- I (I4/mmm): GAM theoretical energy gap 0.00 eV [experimental value: I2 (orthorhombic): band gap 1.3 eV (approximate value)]
- Y$_{2}$ScZn$_{6}$Al$_{6}$ intermetallic (Fmmm), +2.4% uniaxial strain parallel to [001]: HSE06 density of electronic states g(E) within roughly 0.4 eV on either side of the Fermi level 0.238 states/eV per atom, strain energy 4.579 meV/atom, uniaxial normal stress (compression negative) 2.959 GPa
- titanium nickel carbide (TiNiC$_{2}$) (P4/nmm): PBEsol lowest zone-centre optic mode frequency (negative when imaginary) -29.12 cm-1
- wolframite-type NbInO$_{4}$, +1.5% uniaxial strain parallel to [010]: r2SCAN (remark: doubtful) m$_{h}$* (harmonic average over directions) 2.031 m_e
- barium gold hafnium selenide (BaAu$_{2}$HfSe$_{4}$) (I222): PET-OMAD-S (machine-learned potential) (remark: without LO-TO splitting) ω$_{max}$(Γ) 230 cm-1
- AlGa$_{7}$Te$_{2}$Se$_{6}$ (P3m1), +1% uniaxial strain parallel to [1$\bar{1}$00]: HSE06+D3(BJ) theoretical energy gap 1.45 eV
- CO2 (Pbcn): HSE06+D3 theoretical minimum direct band gap 8.348 eV
- ZrCrW (P-4m2): PBEsol density of electronic states g(E) within roughly 0.4 eV on either side of the Fermi level 0.718 states/eV per atom
- Be$_{2}$Cd$_{3}$STe$_{4}$ (Cm): OFR2 (remark: doubtful) m$_{h}$* (harmonic average over directions) 0.308 m_e
- bismuth aluminum bromide (BiAlBr$_{6}$) (R$\bar{3}$): PBEsol volume per atom 28.7 A^3/atom [experimental value: BiAlBr6 (P-1): volume 33.22 Å³/atom (diffraction)]
- In$_{5}$NAs$_{2}$Sb$_{2}$ (R3m): HSE06 density of electronic states g(E) within roughly 0.2 eV on either side of the Fermi level 0.113 states/eV per atom
- Ru$_{2}$NiAl$_{4}$ intermetallic (R$\bar{3}$m): r2SCAN density of electronic states g(E) within roughly 0.2 eV on either side of the Fermi level 0.444 states/eV per atom, isotropic shear modulus μ (Hill approximation) 62.31 GPa, aggregate Young's modulus Y (VRH) 166.2 GPa, C$_{11}$ 276.4 GPa, C$_{12}$ 120.5 GPa, C$_{13}$ 123.5 GPa
- zirconium manganese germanide (ZrMnGe) (P$\bar{6}$2m), collinear up-up-down state: r2SCAN density of electronic states g(E) within roughly 0.2 eV on either side of the Fermi level 0.816 states/eV per atom, spin polarization ratio near the Fermi energy 4.08 %, largest local magnetic moment (spin contribution) 3.390 Bohr magnetons
- LiNaK$_{4}$B$_{2}$P$_{4}$ (Cm), at p = 1 GPa: r2SCANh photon energy at which the absorption coefficient reaches 10 μm⁻¹ 3.122 eV, R(589 nm) 17.19 %, refractive index at 589 nm 2.416, absorption index k at 589 nm 0.000, refractive index at 193 nm 1.882, absorption index k at 193 nm 1.191
- CoMn intermetallic (P3m1), under biaxial strain of +2.4% in the (10$\bar{1}$0) plane: PBEsol+SOC net spin moment 0.70 Bohr magnetons per atom
- LaAu$_{4}$Al$_{3}$ intermetallic (P4/mmm): HSE06 volume per atom 20.0 A^3/atom
- InMgAsSe (R3m): SevenNet-0 (machine-learned potential) isotropic shear modulus μ (Hill approximation) 17.80 GPa, aggregate Young's modulus Y (VRH) 46.66 GPa, C$_{11}$ 67.29 GPa, C$_{12}$ 30.23 GPa, C$_{13}$ 25.25 GPa, C$_{33}$ 74.39 GPa
- titanium selenide (TiSe$_{2}$) (C2/m): PET-MAD-S 1.6 (machine-learned potential) volume per atom 25.3 A^3/atom [experimental value: TiSe2 (P-3m1): volume 21.80 Å³/atom (diffraction)]
- MoMn3B4 (Pm): PET-OMat-S (machine-learned potential) isotropic shear modulus μ (Hill approximation) 159.4 GPa, aggregate Young's modulus Y (VRH) 392.9 GPa, ν$_{VRH}$ 0.233, polycrystalline longitudinal sound velocity 8.071 km/s, polycrystalline shear wave velocity 4.764 km/s, elastic-constant Debye temperature T$_{D}$ 755.9 K
- GaIr$_{2}$Mn$_{2}$Ti$_{2}$Si (C222), parallel spin configuration: BLYP theoretical energy gap 0.00 eV
- manganese telluride (MnTe$_{2}$) (R$\bar{3}$m): PBEsol+DMFT long-time d-shell moment in the paramagnet (maximum over sites) 3.075 Bohr magnetons, largest instantaneous d-electron local moment 3.315 Bohr magnetons
- PbSrGe$_{2}$O$_{6}$ (Fm$\bar{3}$m), +0.75% uniaxial strain parallel to [111]: HSE06 theoretical minimum direct band gap 1.817 eV, strain energy 0.629 meV/atom, uniaxial normal stress (compression negative) 2.752 GPa
- calcium iridium oxide (Ca$_{3}$IrO$_{6}$) (Fm$\bar{3}$m): HSE06 (remark: doubtful) theoretical energy gap 1.30 eV
- B2 TiNi (Pm$\bar{3}$m), at p = 16 GPa: PBEsol volume per atom 12.1 A^3/atom [experimental value: TiNi (P21/m) at ambient pressure: volume 13.73 Å³/atom (diffraction)]
- manganese gallium vanadium selenide (Mn$_{3}$GaVSe$_{8}$) (R3m), under biaxial strain of +1% in the (0001) plane: r2SCAN-L (remark: doubtful) net spin moment 0.54 Bohr magnetons per atom
- BiPSe3 (P21/m), on the lattice of BiAsSe3: GW (G0W0 from r2SCAN) theoretical energy gap 0.73 eV
- Pb8S5Se3 (C2/m), C2/m order with 46% unlike pairs: PBEsol volume per atom 26.7 A^3/atom
- CuAsO$_{4}$ (C2/m): r2SCAN+D4 (remark: doubtful: it includes the strain energy of another functional's geometry) ΔE$_{f}$ -0.99 eV atom⁻¹
- gold silicide (AuSi$_{2}$) (I4/mmm): r2SCAN theoretical energy gap 0.00 eV
- Fe$_{4}$CoNi$_{3}$ intermetallic (P4/mmm): BEEF-vdW density of electronic states g(E) within roughly 0.2 eV on either side of the Fermi level 0.770 states/eV per atom, spin polarization ratio near the Fermi energy -50.66 %, largest local magnetic moment (spin contribution) 2.608 Bohr magnetons
- C$_{10}$H$_{8}$N$_{2}$ (P2$_{1}$/c), at p = 1.5 GPa: HSE06+D3 (remark: doubtful) m$_{h}$* (harmonic average over directions) 3.058 m_e
- platinum nitride (PtN$_{2}$) (Pa$\bar{3}$), under biaxial strain of -0.5% in the (111) plane: N12 effective mass of electrons 0.65 m_e